TiPtS4 [P2/m], at p = 4.5 GPa
functional: PBE+D3(BJ)
mean atomic volume: 16.7 Å³/atom

cubic double perovskite Sr2ZnWO6, at p = 4 GPa
functional: GGA-PBE
mean atomic volume: 12.7 Å³/atom
observed: Sr2ZnWO6 (Fm-3m) at ambient pressure: volume = 12.59 Å³/atom (diffraction)

MnCu7As4 [Amm2]
functional: SevenNet-l3i5 (machine-learned potential)
mean atomic volume: 14.5 Å³/atom

La2SSe2 [P-6m2], +2.4% biaxial strain in the (10-10) plane
functional: r²SCAN
mean atomic volume: 35.7 Å³/atom

TaC [P3m1]
functional: PET-OMAD-S (machine-learned potential)
mean atomic volume: 13.8 Å³/atom
observed: TaC (Fm-3m): volume = 11.04 Å³/atom (diffraction)

Zn5STe4 [R3m]
functional: GGA-PBE
mean atomic volume: 27.6 Å³/atom

Al2GaSbAs2 [Immm], at 2 GPa
functional: r²SCAN
mean atomic volume: 19.8 Å³/atom

CsPbCl2Br [P4/mmm], under biaxial strain of +2.4% in the (100) plane
functional: PET-OMAD-S+D3(BJ) (machine-learned potential)
mean atomic volume: 37.3 Å³/atom

Zr5CuSn3 [P63/mcm], -2% [11-20] uniaxial strain
functional: GGA-PBEsol
mean atomic volume: 20.2 Å³/atom

Sr2HfZrO6 [P4/mmm]
functional: GGA-PBEsol
mean atomic volume: 13.9 Å³/atom

Zn4SnSiO8 [I-4], under biaxial strain of -1.5% in the (110) plane
functional: rigid-ion Morse (force field)
mean atomic volume: 12.2 Å³/atom

Sn5STe4 [I4/mmm], +0.75% [001] uniaxial strain
functional: GGA-PBE
mean atomic volume: 31.6 Å³/atom

W3MoO12 [P4mm], at p = 8 GPa
functional: LDA
mean atomic volume: 13.1 Å³/atom

GeSi9C4 [Cm], under biaxial strain of +1% in the (100) plane
functional: GFN1-xTB (tight binding)
mean atomic volume: 15.7 Å³/atom

Sr3CdF8 [Pm-3m]
functional: revPBE+D3(BJ)
mean atomic volume: 16.0 Å³/atom

NiAgIn3 [P3m1]
functional: GGA-PBE
mean atomic volume: 20.7 Å³/atom

Co4GeSi3 [R3]
functional: LDA
mean atomic volume: 10.7 Å³/atom

Fe3Rh3AsP2 [Pm]
functional: MACE-MPA-0 (machine-learned potential)
mean atomic volume: 13.1 Å³/atom

ZrTi3O8 [Cm]
functional: GGA-PBEsol
mean atomic volume: 12.1 Å³/atom

B2 FeAl
functional: MACE-MPA-0 (machine-learned potential)
mean atomic volume: 11.7 Å³/atom
observed: volume = 12.32 Å³/atom (diffraction)

Ta3VN4O4 [Cm], -1.5% uniaxial strain along [010]
functional: SevenNet-l3i5+D3(BJ) (machine-learned potential)
mean atomic volume: 13.2 Å³/atom

MgPbSSe [R3m]
functional: GGA-PBE
mean atomic volume: 23.8 Å³/atom

KBiHf2O6 [Amm2], under biaxial strain of +4.5% in the (001) plane
functional: PET-OMAD-S (machine-learned potential)
mean atomic volume: 14.7 Å³/atom

cubic Li3Bi
functional: GGA-PBEsol
mean atomic volume: 18.3 Å³/atom